In experiments on unstrained NbAs (I41md), the band gap is 0 eV (metallic, no gap). At the SCAN level, NbAs in I4₁md (+2% biaxial strain in the (110) plane) shows a calculated band gap Eg of 0.00 eV.
In experiments on unstrained SrSnO3 (Pnma), the band gap is 3.93 eV. At the PBEsol level, tetragonal SrSnO₃ in I4/mcm (+3% biaxial strain in the (100) plane, other dimensions held) shows a calculated band gap Eg of 1.28 eV.
At the r2SCAN+D3(BJ) level, Mo3ReS8 in Pmm2 shows a calculated band gap Eg of 0.00 eV.
According to HSEsol, Fe₃SO₆ in R3 (at 5 GPa) has a calculated band gap Eg of 0.00 eV.
As measured, ZnO (phase not stated) has a band gap of 3.37 eV (bulk literature value). At the RPBE level, body-centered tetragonal ZnO shows a calculated band gap Eg of 0.99 eV.
According to LDA, Na3SbS3 in R3c (at 6 GPa) has a calculated band gap Eg of 2.10 eV.
According to HSE03, Cs4RhCuC4 in P-3m1 has a calculated band gap Eg of 1.39 eV.
At the HSE06 level, a nanosheet of ordered MoS₁.₅Se₀.₅ (+2% biaxial strain in its plane) shows a calculated band gap Eg of 1.72 eV.
Experimentally, unstrained Ba3In2O6 (tetragonal, I4/mmm) has a band gap of 2.8 eV (powder). According to SCAN, Ba₃In₂O₆ in I4/mmm (+2.4% uniaxial strain along [001], other dimensions held) has a calculated band gap Eg of 1.28 eV.
Experiment gives SrTiO3 (perovskite, Pm-3m) at ambient pressure a band gap of 3.3 eV. According to GW (G0W0@LDA), SrTiO₃ in P4mm (at 5 GPa) has a calculated band gap Eg of 3.46 eV.
According to GW (G0W0@PBE), orthorhombic perovskite RbNbO₃ has a calculated band gap Eg of 3.51 eV.
According to PBEsol, Sc₂Ti₂O₇ in C2/m has a calculated band gap Eg of 3.66 eV.
According to PBEsol, Ni3Cu3Sn2 in R3m (at 10 GPa) has a calculated band gap Eg of 0.00 eV.
At the PBEsol level, BaNi₂GeAs in C2/m (+1% uniaxial strain along [010]) shows a calculated band gap Eg of 0.00 eV.
At the LDA (VWN) level, MoFe2B4 in Immm (+0.75% uniaxial strain along [001]) shows a calculated band gap Eg of 0.00 eV.
According to PBEsol+D3(BJ), AgBiGe₂P₄ in I-4 (+2% biaxial strain in the (001) plane, other dimensions held) has a calculated band gap Eg of 0.00 eV.
In experiments on unstrained SiC (4H, P63mc), the band gap is 3.23 eV (indirect). According to PBEsol, SiC in P6₃mc (-1% biaxial strain in the (0001) plane) has a calculated band gap Eg of 1.80 eV.
According to HSE06, a nanosheet of SnSSe has a calculated band gap Eg of 1.71 eV.
At the HSE06@PBE level, ordered Na₀.₅Li₀.₅MgF₃ in Amm2 (at 2.5 GPa) shows a calculated band gap Eg of 9.65 eV.
At the r²SCAN level, YAH (YAlO₃) (-2.4% uniaxial strain along [1-100], other dimensions held) shows a calculated band gap Eg of 4.53 eV.
At the PBE level, ordered Mg₀.₅Zn₀.₅S₀.₇₅Se₀.₂₅ in P3m1 (+1.6% biaxial strain in the (0001) plane) shows a calculated band gap Eg of 1.94 eV.
According to PBE, InScO3 in P3m1 (on the lattice of YScO3) has a calculated band gap Eg of 1.63 eV.
At the LDA level, Hf₂Si in R-3m (on the lattice of Ti2Si) shows a calculated band gap Eg of 0.00 eV.
According to PBE, TaOsHgZn in P4mm (at 8 GPa) has a calculated band gap Eg of 0.00 eV.